Task: estimate the rev-vdW-DF2 result for InGaAlSe3 (space group Cm).
Answer: cell volume per atom 27 Å3/atom

Q: What does PET-OMat-S (machine-learned potential) give for K2CaTiSe4 (space group P-1) (P2/m order)?
A: The cell volume per atom is 27 Å3/atom.

Q: What does HSE06 give for Ga5SiTe4 (space group I4/m)?
A: The cell volume per atom is 26 Å3/atom.

Task: estimate the PBE result for ordered Hf0.5Zr1.5Co (space group Fd-3m).
Answer: cell volume per atom 19 Å3/atom

Q: What does N12 give for WRh (space group Pmma)?
A: The cell volume per atom is 15 Å3/atom.

Task: estimate the vdW-DF result for Cd2HgS2Se (space group Imm2).
Answer: cell volume per atom 29 Å3/atom

Q: What does PBEsol give for TiCo4Ir3 (space group I4/mmm) (at 9 GPa) (remark: doubtful: it relaxed to a cell whose proportions differ from the given one's by over 8%)?
A: The cell volume per atom is 12 Å3/atom.

In experiments on unstrained CuFeO2 (R-3m), the volume is 11.41 Å³/atom (diffraction).
Q: What does PBEsol give for CuFeO2 (space group C2/m) (+1.2% biaxial strain in the (001) plane)?
A: The cell volume per atom is 11 Å3/atom.

In experiments on AgBiSe2 (R-3m), the volume is 24.77 Å³/atom (diffraction).
Task: estimate the HSE06 result for silver bismuth diselenide (space group R3m).
Answer: cell volume per atom 31 Å3/atom

Q: What does r2SCAN give for Fe3Al2Sn (space group P-3m1) (remark: doubtful)?
A: The cell volume per atom is 14 Å3/atom.

Q: What does rev-vdW-DF2 give for NbMo3S2Se6 (space group P3m1)?
A: The cell volume per atom is 20 Å3/atom.

Q: What does HSE06 give for YPd2Al3 (space group P6/mmm)?
A: The cell volume per atom is 17 Å3/atom.